Calculated properties

Task: estimate the HSE06 result for ZnGa2Se4 (space group Fd-3m).
Answer: computed smallest direct gap 1.541 eV and hole mass (harmonic mean over directions) 0.546 m_e
In the lab, ZnGa2Se4 (defective stannite, I-42m) shows a band gap of 2.32 eV (single crystal, 298 K, optical absorption).

Task: estimate the PBEsol result for Al3Co2Fe7 (space group Immm) (Immm ordering, 67% unlike pairs).
Answer: volume 11.3 Å³/atom

Task: estimate the MACE-MPA-0 (machine-learned potential) result for AgBa2B2Se6 (space group C2/m) (remark: without LO-TO splitting).
Answer: highest zone-center phonon 695 cm-1

Q: What does HISS give for Co2ZrEr (space group Fm-3m) ((110) in-plane biaxial strain of -3%)?
A: The computed band gap is 0.00 eV.

Q: What does HSE06 give for ZnAu2GeS4 (space group Pmn2_1)?
A: The electron effective mass is 0.39 m_e.

Q: What does mBJ give for CsICl6 (space group R-3) (remark: doubtful)?
A: The electron effective mass is 2.04 m_e.

Q: What does r2SCANh give for YLaO2Te (space group I4mm) ((001) plane strained biaxially by -2.4%, remaining dimensions unchanged)?
A: The computed band gap is 2.54 eV.

Q: What does GFN1-xTB (tight binding) give for CdPb5Se3Te3 (space group P3m1)?
A: The shear modulus (Hill average) is 24.72 GPa, the Young's modulus (Hill average) is 66.77 GPa, the elastic constant C11 is 106.9 GPa, the elastic constant C12 is 52.04 GPa, the elastic constant C13 is 64.24 GPa and the elastic constant C33 is 94.48 GPa.

Task: estimate the PBEsol result for AlIn3SbP2As (space group Ima2) ((001) in-plane biaxial strain of -1%).
Answer: volume 26.6 Å³/atom

Task: estimate the HISS result for AlAg2BaSe4 (space group I-42m).
Answer: computed band gap 0.00 eV

Task: estimate the r2SCAN result for CdPb3SSe3 (space group P4mm) ((001) in-plane biaxial strain of +1%).
Answer: computed band gap 0.22 eV

Q: What does r2SCAN give for Al4Ga2AsSb5 (space group P3m1)?
A: The lattice constant a is 4.306 Å, the lattice constant c is 21.05 Å, the density is 4.573 g/cm³ and the mean distance to the nearest neighbour is 2.613 Å.